First-principles data

## rutile rhodium dioxide
DFT (LDA) results
calculated band gap: 0.00 eV

## CrMoO6 (space group Pmc21)
PET-OMat-S (machine-learned potential) results
remark: doubtful: it relaxed to a cell whose proportions differ from the given one's by over 8%
bulk modulus: 10 GPa

## Mg4PBr5 (space group P-62m), (10-10) slab, 20.4 Å film
r2SCAN+rVV10 results
ionization energy: 5.68 eV

## 2H-elemental silver
DFT (PBE) results
lattice constant a: 2.937 Å
lattice constant c: 4.783 Å
density: 10.03 g/cm³
mean distance to the nearest neighbour: 2.931 Å
shortest distance between two atoms: 2.931 Å
lab value: a = 2.93, c = 4.79 Å (diffraction); Ag (cubic close-packed, Fm-3m): density 10.5 g/cm³